First-principles data

1. GaMg3Ca2 in #166, neutral Ga-on-Mg antisite, 24-atom simulation cell: TM density of states within about 0.4 eV of the Fermi level 0.586 states/eV per atom
2. GaIn5Pt10 in #10: DFT-LDA (remark: doubtful: it includes the strain energy of another functional's geometry) energy of mixing from Pt5Ga3 and Pt5In3 in the Pbam structure 0.059 meV/atom
3. GaV3O8 in #8, Ti atom occupying a vanadium lattice site (site 1 of 3), 16.7% Ti doping: DFT (r2SCAN) lattice constant a 12.06 Å, lattice constant b 3.651 Å, lattice constant c 6.485 Å, mean distance from the doped site to its 4 nearest neighbours 1.870 Å, change in volume per atom 1.365 %
4. SnMnF6 in #2, Mg atom occupying a Mn lattice site, substitution level 1/4: BEEF-vdW net spin moment of the cell 5 μB, largest spin moment on one atom 4.594 μB
5. Al3CrHf3Ge2 in #157, neutral Hf self-interstitial, 27-atom simulation cell: DFT (r2SCAN) density of states within about 0.4 eV of the Fermi level 0.533 states/eV per atom
6. K5F4Cl in #166, neutral Cl vacancy, 40-atom simulation cell: hybrid DFT (HSE06) computed widest gap near the Fermi level 4.709 eV, computed gap between filled and empty levels 0.520 eV, net spin moment of the cell 1 μB, largest spin moment on one atom 0.013 μB
7. MgSc2Al9 in P4/mmm, neutral Al-on-Sc antisite, 48-atom cell: rVV10 density of states within about 0.4 eV of the Fermi level 0.384 states/eV per atom
8. Ni2Si in #129, (100) surface plane, film thickness 8.5 Å: DFT-LDA density of states within about 0.2 eV of the Fermi level 0.386 states/eV per atom
9. MgSe2 in #166, neutral Mg vacancy, 24-atom simulation cell: DFT (r2SCAN) (remark: doubtful: the cell's symmetry or starting geometry may have kept it from a lower structure) mean outward shift of the defect site's first shell of neighbours -0.071 Å, largest shift of a host atom 0.073 Å
10. MoSnSe4, Cl atom occupying a Se lattice site (next to 2 Mo and 1 Sn) in a sheet, substitution level 1/24: r2SCAN+SOC (remark: doubtful: it includes the strain energy of another functional's geometry) substitution energy -0.91 eV
11. 14H-PbI2, sheet, 3-layer: hybrid DFT (HSE06) computed band gap 3.10 eV [lab value: PbI2 (R-3m): band gap 2.98 eV (film, 1 layer, scanning tunnelling spectroscopy)]
12. MoTe2 in P-6m2, sheet, 3 layers: r2SCAN+rVV10 (remark: doubtful) electron affinity 4.00 eV [lab value: MoTe2 (P63/mmc): electron affinity 4.14 eV (film, 5.6 nm, UPS valence edge combined with the Tauc gap)]
13. Pb25Na2Se27 in #160, long dopant–dopant distance: DFT (r2SCAN) shortest distance between the two Na atoms 7.520 Å
14. In6Ti5 in #12, Nb atom occupying a Ti lattice site (site 2 of 3), substitution level 1/15: DFT (PBEsol) substitution energy 0.73 eV
15. BiAgSrSe3 in #11: rev-vdW-DF2 mean electron mass 0.24 electron masses
16. Ta2CdZn3N6 in #5: PET-OMAD-S (machine-learned potential) bulk modulus 96 GPa